- NiFe (Pm-3m): optB86b-vdW formation enthalpy 0.10 eV atom⁻¹
- MnAu3Cd (P21/m): DFT-r2SCAN magnetic moment 0.87 μB per atom
- NbZr2SiC4 (P3m1), on the lattice of NbTi2SiC4: N12 density of states N(E) averaged over approximately EF ± 0.2 eV 0.311 states/eV per atom
- CoRuAs (F-43m): WC (remark: doubtful) magnetic moment 0.00 μB per atom
- CaAgBi (P63/mmc): r²SCAN+SOC formation enthalpy -0.58 eV atom⁻¹
- In7N3Sb2As2 (P1): SevenNet-l3i5 (machine-learned potential) incompressibility 51 GPa
- brownmillerite Sr2In2O5 (Ima2), +1.6% biaxial strain in the (100) plane: PBE0 computed electronic band gap 3.03 eV
- CuMoFe2Pt4 (P4/mmm), +0.75% biaxial strain in the (001) plane: DFT-PBEsol unit cell dimension a 2.737 Å, c-axis lattice parameter 14.78 Å, crystallographic density Dx 15.78 g/cc, mean nearest-neighbour distance 2.650 Å, shortest Mo–neighbor distance in the first coordination shell 2.737 Å, maximum distance from Mo to its first-shell neighbors 2.757 Å
- Y2Pd2O5 (P42/m): PET-OMat-S (machine-learned potential) elastic stiffness coefficient c44 16.75 GPa, polycrystalline Poisson's ratio ν (Hill average) 0.378, vL (polycrystal) 5.196 km s⁻¹, transverse acoustic velocity vT in polycrystalline form 2.305 km s⁻¹, Debye temperature from elastic constants 331.6 K
- LiNbRhIn (F-43m), on the lattice of LiNbRhAl: rSCAN computed min. direct gap 1.161 eV
- Zr2SiC (P63/mmc): AM05 density of states N(E) averaged over approximately EF ± 0.2 eV 0.357 states/eV per atom
- BaYO6I (P312): LC-ωPBE computed min. direct gap 9.532 eV
- MoCrSb4 (Cm), +2.4% biaxial strain in the (001) plane: DFT-PBEsol cell volume per atom 21.2 Å³/atom
- Y2C3 (I-43d): DFT-r2SCAN (remark: doubtful: the cells may differ in a second way, such as a distortion that only some of them made, so their differences needn't come from the stated change) shortest Y–neighbor distance in the first coordination shell 2.508 Å
- K4AuI2Cl (P2/m): PET-OMAD-S (machine-learned potential) cell volume per atom 38.1 Å³/atom
- Zr2Pd2Sn (P4/mbm): MS-PBEl computed electronic band gap 0.00 eV
- PAt3 (R-3), +1.5% biaxial strain in the (0001) plane, other dimensions held: TASK average electron effective mass 0.42 m0
- wurtzite magnesium telluride (P63mc), -1.5% uniaxial strain along [11-20]: DFT-HSE06 cell volume per atom 33.5 Å³/atom [experimental value: unstrained MgTe (P63mc): volume = 32.42 Å³/atom (diffraction)]
- C8H9ClN2O3 (P-1): DFT (LDA) (remark: doubtful) average electron effective mass 5.07 m0
- C5P4 (R3c): rev-vdW-DF2 (remark: without LO-TO splitting) highest Γ-point phonon frequency 1503 cm-1
- Au3Sn (Fm-3m): BEEF-vdW (remark: without LO-TO splitting) highest Γ-point phonon frequency 93 cm-1
- MgGe2 (R-3m): DFT-PBEsol cell volume per atom 20.6 Å³/atom
- TaWMo3 (Cm), -2.4% biaxial strain in the (001) plane: DFT-PBEsol computed electronic band gap 0.00 eV
- SbSeBr (P3m1): vdW-DF3-opt2 cell volume per atom 29.7 Å³/atom